Calculated properties

[GW (G₀W₀@HSE06)] Ag2HgBr2I2 [P2], neutral Hg interstitial, 28-atom cell (remark: doubtful): calculated widest gap near the Fermi level = 2.132 eV
[MS0] monoclinic GeSi8C [Cm, monoclinic]: calculated widest gap near the Fermi level = 0.259 eV, calculated gap between filled and empty levels = 0.259 eV
[HISS] trigonal ZrHf3S6Se2 [P3m1, trigonal], neutral V_Hf (site 2 of 3), 48-atom host supercell: calculated widest gap near the Fermi level = 1.572 eV, calculated gap between filled and empty levels = 1.572 eV
[r2SCAN] rhombohedral lanthanum aluminate, P_Al, P doping level: 25%: calculated widest gap near the Fermi level = 2.849 eV, calculated gap between filled and empty levels = 2.849 eV; vs observed: undoped LaAlO3 (rhombohedral perovskite, R-3c): band gap = 5.5 eV (single crystal, 300 K, VUV optical absorption)
[DD-r2SCANH] T-yttrium niobate: calculated widest gap near the Fermi level = 6.494 eV, calculated gap between filled and empty levels = 6.494 eV; vs observed: YNbO4 (C2/c): optical gap = 4.3 eV (luminescence excitation spectrum)
[AM05] orthorhombic AlInN2 [Pmm2, orthorhombic], Cd_In (site 1 of 2), on 1 of 12 sublattice sites (remark: doubtful: the moment doesn't fit the electron count, so bands are partly filled on this k-mesh): calculated widest gap near the Fermi level = 0.618 eV, calculated gap between filled and empty levels = 0.000 eV; vs observed: Al0.5In0.5N (alloy, wurtzite, P63mc): optical gap = 2.56 eV (film, sputtered on sapphire, degenerate n-type 10^20-10^21 cm-3, Burstein-Moss shifted)
[HSE06+D3(BJ)] ZrMo2O8 [P-3m1], Zn substituting for Mo, 25% Zn: calculated widest gap near the Fermi level = 1.159 eV, calculated gap between filled and empty levels = 0.000 eV, net spin moment of the cell = 4 μB, largest spin moment on one atom = 1.527 μB
[r2SCAN] two-layer pseudowollastonite (calcium metasilicate), Lu_Ca (site 2 of 2), on 1 of 6 sublattice sites: calculated widest gap near the Fermi level = 5.247 eV, calculated gap between filled and empty levels = 0.000 eV
[HSE06] monoclinic ZnLiRbO2 [C2/m, monoclinic], In_Zn, on 1 of 6 sublattice sites: calculated widest gap near the Fermi level = 2.808 eV, calculated gap between filled and empty levels = 0.000 eV
[rVV10] monoclinic Mo2SSeTe2 [Pm, monoclinic], neutral S_Mo (next to 1 S, 1 Se and 4 Te), 36-atom host supercell: calculated widest gap near the Fermi level = 0.219 eV, calculated gap between filled and empty levels = 0.000 eV
[r2SCAN+D3(BJ)-ATM] monoclinic Zn2Hg2S3Se [Pm, monoclinic], neutral V_Zn (next to 3 S and 1 Se), 32-atom host supercell: calculated widest gap near the Fermi level = 0.891 eV, calculated gap between filled and empty levels = 0.000 eV
[r2SCAN] monoclinic Al2ScN3 [Cm, monoclinic], Mg_Sc (site 2 of 2), on 1 of 6 sublattice sites: calculated widest gap near the Fermi level = 3.786 eV, calculated gap between filled and empty levels = 0.000 eV
[DSH] orthorhombic Y2LiNaF8 [Cmcm, orthorhombic], neutral Li_i, 24-atom host supercell: calculated widest gap near the Fermi level = 8.826 eV, calculated gap between filled and empty levels = 3.416 eV, net spin moment of the cell = 1 μB, largest spin moment on one atom = 0.073 μB
[HSE06] KNa2ScBr6 [R3], Zr substituting for Sc, 1 in 4: calculated widest gap near the Fermi level = 3.118 eV, calculated gap between filled and empty levels = 1.654 eV, net spin moment of the cell = 1 μB, largest spin moment on one atom = 0.711 μB
[HSE06] enargite-type copper thiophosphate: calculated widest gap near the Fermi level = 2.471 eV, calculated gap between filled and empty levels = 2.471 eV
[HSE06] rhombohedral InKO2 [R-3m, rhombohedral]: calculated widest gap near the Fermi level = 3.728 eV, calculated gap between filled and empty levels = 3.728 eV
[HSE06] Ga4PAsSb2 [I-4], Te substituting for P, 1 in 4: calculated widest gap near the Fermi level = 0.986 eV, calculated gap between filled and empty levels = 0.000 eV
[HSE06] 2H delafossite silver aluminate, S_O, on 1 of 16 sublattice sites: calculated widest gap near the Fermi level = 2.752 eV, calculated gap between filled and empty levels = 2.752 eV; vs observed: undoped AgAlO2 (Pna21): band gap = 2.83 eV
[B1WC] rhombohedral HfGe2Si3N8 [R-3m, rhombohedral], Sn_Si, on 1 of 6 sublattice sites: calculated widest gap near the Fermi level = 2.222 eV, calculated gap between filled and empty levels = 2.222 eV
[PBEsol] monoclinic SrSe2 [C2/c, monoclinic]: calculated widest gap near the Fermi level = 0.399 eV, calculated gap between filled and empty levels = 0.399 eV
[PBEsol] monoclinic Ba3SSe2 [C2/c, monoclinic]: calculated widest gap near the Fermi level = 1.868 eV, calculated gap between filled and empty levels = 1.868 eV
[HISS] BeH2O2 [P212121], As substituting for O (site 2 of 2), 1 in 16: calculated widest gap near the Fermi level = 2.592 eV, calculated gap between filled and empty levels = 2.592 eV, net spin moment of the cell = 1 μB
[r2SCAN+D3(BJ)] MgCdZnSe3 [P3m1], I substituting for Se (next to 1 Cd and 3 Mg), 1 in 12: calculated widest gap near the Fermi level = 1.462 eV, calculated gap between filled and empty levels = 0.000 eV
[HSE06] orthorhombic Al2O3 (alumina) [Pbcn, orthorhombic], Pd_Al, on 1 of 16 sublattice sites: calculated widest gap near the Fermi level = 2.616 eV, calculated gap between filled and empty levels = 2.616 eV, net spin moment of the cell = 1 μB, largest spin moment on one atom = 0.593 μB; vs observed: undoped Al2O3 (phase not stated): band gap = 8.86 eV